{"compound": "YNbO4", "space_group": "#115", "system": "at 12 GPa", "measured": "YNbO4 (monoclinic fergusonite, C2/c) at ambient pressure: band gap = 4.55 eV (powder, UV-vis diffuse reflectance)", "method": "DFT (LDA)", "calculated band gap [eV]": 1.55}
{"compound": "2H-SnS2", "space_group": "P-3m1", "system": "-3.6% biaxial strain in the (0001) plane, other dimensions held", "measured": "unstrained SnS2 (hexagonal, P-3m1): band gap = 2.3 eV", "method": "GW (G0W0 from PBE)", "calculated band gap [eV]": 2.10}
{"compound": "BiScAl2O6", "space_group": "#121", "method": "RPBE", "calculated band gap [eV]": 2.64}
{"compound": "ZnSnPBi", "space_group": "#25", "method": "DFT-PBEsol", "calculated band gap [eV]": 0.00}
{"compound": "B2 ZrRu", "system": "at 5 GPa", "method": "LDA+SOC", "calculated band gap [eV]": 0.00}
{"compound": "SnPb3S2Se2", "system": "ultrathin sheet", "method": "DFT-HSE06", "calculated band gap [eV]": 2.01}
{"compound": "NaInTe2", "space_group": "#140", "system": "at 0.5 GPa", "method": "HSE06@PBE", "calculated band gap [eV]": 1.28}
{"compound": "ordered CuIn0.5Ga0.5O2", "space_group": "#164", "system": "at 9 GPa", "method": "PW91", "calculated band gap [eV]": 0.68}
{"compound": "Co", "space_group": "Fm-3m", "system": "spins ferromagnetic", "measured": "Co (A1, Fm-3m): band gap = 0 eV (metallic, no gap)", "method": "PW91", "calculated band gap [eV]": 0.00}
{"compound": "Mg2ZnO3", "space_group": "#156", "system": "ordered P3m1 structure with 17% unlike-atom pairs", "method": "DFT-r2SCAN", "calculated band gap [eV]": 2.28}
{"compound": "NbSi3C2Ge2", "space_group": "#156", "system": "at 4 GPa", "method": "DFT (LDA)", "calculated band gap [eV]": 0.00}
{"compound": "ordered Cd0.5Zn0.5HF", "space_group": "#65", "system": "at 10 GPa", "method": "DFT-PBEsol", "calculated band gap [eV]": 0.30}
{"compound": "HfGeSi4N8", "space_group": "R3m", "method": "HSE06@PBE", "calculated band gap [eV]": 2.90}
{"compound": "AlB5N6", "space_group": "#146", "system": "at 4 GPa", "method": "DFT-PBEsol", "calculated band gap [eV]": 4.97}
{"compound": "Ca2In", "space_group": "#62", "system": "under biaxial strain of +2% in the (001) plane, other dimensions fixed", "method": "PBE+D3(BJ)", "calculated band gap [eV]": 0.00}
{"compound": "ordered Mg0.5Cd0.5SnO3", "space_group": "#146", "method": "DFT (LDA)", "calculated band gap [eV]": 1.68}